DFT results

1. CoB2O4F2 (space group Cm): r2SCAN+rVV10 cell volume per atom 8.2 Å³/atom
2. Li6Sn (space group R-3m): PBE cell volume per atom 18.7 Å³/atom
3. LaGaOSe2 (space group Pca21): r2SCAN cell volume per atom 22.0 Å³/atom
4. La3Ti4O12 (space group Amm2, no. 38): r2SCAN cell volume per atom 12.4 Å³/atom
5. KBaCo2O4 (space group P2_1, no. 4): r2SCAN+U cell volume per atom 16.2 Å³/atom
6. LiBeN (space group P2_1/c, no. 14): r2SCAN+rVV10 cell volume per atom 7.9 Å³/atom [lab value: volume = 8.58 Å³/atom (diffraction)]
7. Fe6ZnInH2 (space group P4/mmm, no. 123): r2SCAN cell volume per atom 10.6 Å³/atom
8. Co3Cr2F15 (space group C2/c): r2SCAN+U cell volume per atom 11.8 Å³/atom